Calculated properties

Au3Pt, (110) film, ~8 Å thick ({100} of the parent cubic lattice), outermost Au replaced by Ag by DFT-LDA → work function 4.9 eV
CoLaOP, (100) film, about 10 Å thick, with lutetium in place of the outermost lanthanum by HSE06 hybrid DFT → theoretical band gap 0.0 eV
CaPd4Sn2 [I4/mcm], (101) slab, 5.8 Å thick layer by DFT-LDA → DOS within ~0.2 eV of E_F 0.415 states/eV per atom
TaCo2P2 [P-3m1] by r2SCAN meta-GGA → lattice parameter a 3.585 Å, cell parameter along the c axis 5.820 Å
As3In5S3 [Pm] by M05 → theoretical width of the largest electronic gap close to E_F 1.830 eV, theoretical E_LUMO − E_HOMO 1.830 eV
PdTa2 [Fmmm], (001) slab, 12.8 Å thick layer by r2SCAN meta-GGA → mean nearest-neighbor separation 2.751 Å, film thickness measured between the outermost atomic centers 10.54 Å, min. internuclear distance 2.733 Å
CdHgTe3Zn [P3m1], In-for-Zn substitution (In_Zn) (site 2 of 2), sublattice concentration 1/8 by PET-OMat-S (machine-learned potential) → substitutional energy 0.3 eV
Ga4N3As [Pm], neutral N vacancy (site 3 of 3), 32-atom cell by GGA-PBEsol → DOS within ~0.4 eV of E_F 0.150 states/eV per atom
NbPd14Zn [P4/mmm], Li-for-Pd substitution (Li_Pd) (site 1 of 5), sublattice concentration 1/28 by r2SCAN meta-GGA → substitutional energy -0.9 eV
BiKSe2 [R3m] by vdW-DF2 → theoretical width of the largest electronic gap close to E_F 0.913 eV, theoretical E_LUMO − E_HOMO 0.913 eV; vs measured: BiKSe2 (R-3m): band gap = 1.09 eV (powder, diffuse reflectance)
NiRu3 [P-6m2], (11-20) slab, 4.0 Å thick layer by HSE06 hybrid DFT (remark: doubtful: it includes the strain energy of another functional's geometry) → γ_surf 3.1 J/m2
Ag3Ba4Cu [Pmm2], neutral vacant Ba site (Va_Ba) (next to 7 Ag), 32-atom cell, chemical potentials of the pure elements by GGA-PBEsol → E_form 1.8 eV